At the GGA-PBE level, SnSi3Ge4 [Amm2] (+1.2% shear strain between [100] and [001]) shows a strain energy of 0.570 meV/atom and a shear stress of 0.634 GPa. According to GGA-PBE, Pb₄Zn₂SeTe₅ [Pm] (+1% strain along [100], no Poisson relaxation) (remark: doubtful) has a reciprocal of the direction-averaged inverse hole effective mass of 0.623 m₀. According to PBE+D3(BJ), AsI3 [P-31m] has a heat of formation of -0.52 eV per atom. Experiment gives AsI3 (R-3) a formation enthalpy of -58.158 kJ/mol, or -0.15069 eV/atom (298.15 K). At the SevenNet-0 (machine-learned potential) level, ScMnNi₂P₂ (scandium manganese nickel phosphide) [Pmn2₁] shows a volume of 12.8 Å³ per atom. At the GGA-PBE level, intermetallic Zr₄Mo₅Fe₃ [C2/m] shows a lattice parameter a of 9.176 Å, a cell length b of 5.218 Å, a length of lattice vector c of 8.998 Å, a mass per unit volume of 8.295 g/cm³, an avg. NN distance r_NN of 2.730 Å and a cell angle beta (conventional cell) of 109.9 degrees. At the PET-OMat-S (machine-learned potential) level, Sn₄SSeTe₂ [Pmm2] shows a heat of formation of -0.34 eV per atom. At the HSEsol level, KCu₃MnS₄ (potassium copper manganese sulfide) [P4̄3m] shows a magnetic moment of 0.33 Bohr magnetons per atom. At the r²SCAN level, ZrNbC₂ (zirconium niobium carbide) [R3̄m] (remark: doubtful: it includes the strain energy of another functional's geometry) shows a heat of formation of -0.90 eV per atom. According to LAK, ilmenite sodium metaantimonate has a volume of 12.9 Å³ per atom. In experiments on it, the volume is 12.92 Å³/atom (diffraction). According to LDA+U, SrCaNb₂O₆ (strontium calcium niobium oxide) [P4/mmm] has a total DOS at the Fermi energy of 0.243 states/eV per atom. At the r²SCAN level, YLuAl₂O₆ (yttrium lutetium aluminum oxide) [R3] shows a heat of formation of -3.44 eV per atom. According to GGA-PBE, anti-CdCl2-type dicesium oxide (at a pressure of 1 GPa) has a computed E_gap of 1.31 eV. Measurements on Cs2O (R-3m) at ambient pressure find a band gap of 1.65 eV (powder, 4.2 K, optical absorption). At the GGA-PBE level, Hf₃Zr₂N₅ (hafnium zirconium nitride) [C2/m] (-3% strain along [100], no Poisson relaxation) shows a D(E) averaged from about 0.2 eV below to about 0.2 eV above E_F of 0.316 states/eV per atom, a strain energy of 14.99 meV/atom and a σ_uniaxial (tensile > 0) of -13.75 GPa. At the PET-OMat-S (machine-learned potential) level, Ag12Sn3Sb [Pmm2] shows a volume of 19.6 Å³ per atom. At the HSE06@PBE level, gamma-InSe [R3m] (at 3 GPa) shows a computed minimum vertical band gap of 1.061 eV. Experimentally, InSe (rhombohedral, R3m) at ambient pressure has a smallest direct gap of 1.35 eV. According to PET-MAD-S 1.6+D3(BJ) (machine-learned potential), YSc2Al2N5 [R3m] (-1% biaxial strain in the (0001) plane) has a strain energy of 3.460 meV/atom and a mean in-plane normal stress in the tension-positive convention of -5.377 GPa. At the GGA-PBE level, HfZrNb2O8 [Pm] shows a volume of 11.3 Å³ per atom. According to GGA-PBEsol, SnS2 [I4/m] (-1.5% uniaxial strain along [001]) has a computed E_gap of 0.37 eV. Experimentally, unstrained SnS2 (2H) has a band gap of 2.18 eV. According to MACE-MPA-0 (machine-learned potential), MoRuN₂ (molybdenum ruthenium nitride) [C2/c] has an elastic-constant Debye temperature T_D of 564.0 K. At the AM05 level, layered hexagonal aluminium nitride shows a bulk modulus K of 214 GPa. Measurements on AlN (wurtzite, P63mc) find a bulk modulus of 210 GPa (300 K). At the GGA-PBEsol level, Al₂PAs [P4̄m2] (+2% strain along [110], no Poisson relaxation) shows a lowest q = 0 optical phonon frequency ν_opt (minus sign if imaginary) of 85.71 cm⁻¹. At the GGA-PBEsol level, Sn2PbSiO8 [P2] (remark: doubtful) shows a reciprocal of the direction-averaged inverse hole effective mass of 2.418 m₀. According to GGA-PBEsol, BaPbZr₂O₆ (barium lead zirconium oxide) [Amm2] (under biaxial strain of +2.4% in the (001) plane, other dimensions fixed) has a computed E_gap of 3.21 eV. At the GGA-PBEsol level, HfSn₃O₈ (hafnium tin oxide) [P4̄2m] shows a reciprocal of the direction-averaged inverse hole effective mass of 1.343 m₀. At the LDA (VWN) level, MoReS₃Se [P6̄m2] shows a D(E) averaged from about 0.4 eV below to about 0.4 eV above E_F of 0.383 states/eV per atom. At the PW91 level, ZnPbSn₂O₆ (zinc lead tin oxide) [Cm] (remark: doubtful: it includes the strain energy of another functional's geometry) shows a heat of formation of -1.41 eV per atom. At the GGA-PBE level, HfTi₃Si₄ (hafnium titanium silicide) [Pm] (under biaxial strain of +2.4% in the (001) plane, other dimensions fixed) shows an avg. NN distance r_NN of 2.559 Å, a shortest center-to-vertex distance in the Si coordination polyhedron of 2.461 Å and a maximum first-shell bond length around silicon of 2.884 Å. According to PET-OMat-S (machine-learned potential), IrPt₂NiSi₄ (iridium platinum nickel silicide) [Pm] (under biaxial strain of -3% in the (001) plane) has a strain energy of 26.70 meV/atom and a mean in-plane normal stress in the tension-positive convention of -10.22 GPa. At the GGA-PBEsol level, In3Ga3P2As4 [Cm] shows a heat of formation of -0.24 eV per atom. According to GGA-PBEsol, TiRuCo2Si8 [P2/m] (at 4 GPa) has a volume of 13.6 Å³ per atom. At the DFT-LDA level, ScBi₂AlO₆ (scandium bismuth aluminum oxide) [R3] (remark: doubtful: it includes the strain energy of another functional's geometry) shows a heat of formation of -2.31 eV per atom. At the HSE level, Pb5S2Se3 [R-3m] shows a computed E_gap of 0.90 eV.